Simulation summary

Within LC-ωPBE, CsRbPdF₄ in Pmmm is found to have a theoretical minimum direct energy gap of 10.08 eV.
As measured, unstrained Si3N4 (beta, P63/m) has a highest zone-centre phonon of 1045 cm⁻¹ (ceramic, 300 K, micro-Raman). β-trisilicon tetranitride (uniaxial strain ∥ [0001]: -1%) was studied in r2SCAN meta-GGA (remark: without LO-TO splitting), where its highest Γ-point phonon frequency equals 1078 cm-1.
Within mBEEF, Cu₂HgSiSe₂Te₂ in Fmm2 is found to have a theoretical E_gap of 0.21 eV.
Within GGA-PBEsol, CaRuIrSi₂ in I4̄m2 is found to have a N(E) within ~0.2 eV of E_F of 0.493 states/eV per atom, a G_VRH of 81.67 GPa, a Hill Young's modulus E_H of 205.6 GPa, a C11 of 266.7 GPa, a C12 of 108.3 GPa and a C13 of 86.68 GPa.
In experiments on CaGeN2 (I-42d), a = 5.426, c = 7.154 Å (chalcopyrite). Within GGA-PBEsol, CaGeN2 in I-42d is found to have a D_calc of 4.489 g/cm3, an average nearest-neighbor distance of 2.003 Å, an a of 5.416 Å, a cell length c of 7.097 Å and an average of the 4 shortest interatomic distances from the Ca site of 2.396 Å.
ScIr₃ in Pm3̄m (lattice fixed to that of VIr₃) was studied in DFT-LDA, where its N(E) within ~0.2 eV of E_F equals 0.902 states/eV per atom and its average electron speed at the Fermi level equals 4.581 10⁵ m/s.
Mg2ScIn in P4/mmm was studied in rVV10, where its average volume per atom equals 22.2 Å^3/atom.
SrGa₂Si₂ in P3̄m1 was studied in HSE06 hybrid DFT, where its N(E) within ~0.2 eV of E_F equals 0.102 states/eV per atom.
Within optB88-vdW, TaVNbRu in P4mm is found to have an enthalpy of formation of -0.20 eV/atom.
Within vdW-DF-cx, stannite Cu₂HgSnTe₄ is found to have a theoretical E_gap of 0.00 eV.
ordered In₀.₆₂₅Al₀.₃₇₅P in Cm was studied in GGA-PBEsol, where its average volume per atom equals 23.4 Å^3/atom.
As measured, In2Si2O7 (C2/m) has a volume of 11.89 Å³/atom (300 K, diffraction). Within HSE06 hybrid DFT, thortveitite-type indium pyrosilicate is found to have an average volume per atom of 12.0 Å^3/atom.